crystal  symmetry  case  theory  result  observed
TiWO5  I4mm  -  LDA+U  V/N 17.4 A^3/atom  -
TiVFe2  P4/mmm  +3.6% [001] uniaxial strain, lateral dimensions fixed  DFT-LDA  N(E) within ~0.2 eV of EF 1.060 states/eV per atom; ⟨vF⟩ 2.200 10⁵ m/s; spin polarization P close to the Fermi level 39.47 %; largest local magnetic moment (spin contribution) 0.404 μB  -
ordered PbZr0.5Ti0.5O3  Amm2  -  DFT (PBEsol)  average electronic part of the relative permittivity 6.511  PbZr0.5Ti0.5O3 (perovskite, P4mm): electronic permittivity 5.64 (film, spectroscopic ellipsometry)
EuGa2S2Se2  Pm  (001) in-plane biaxial strain of +1.5%  DFT (PBE)  net magnetization 1.00 μ_B/atom  -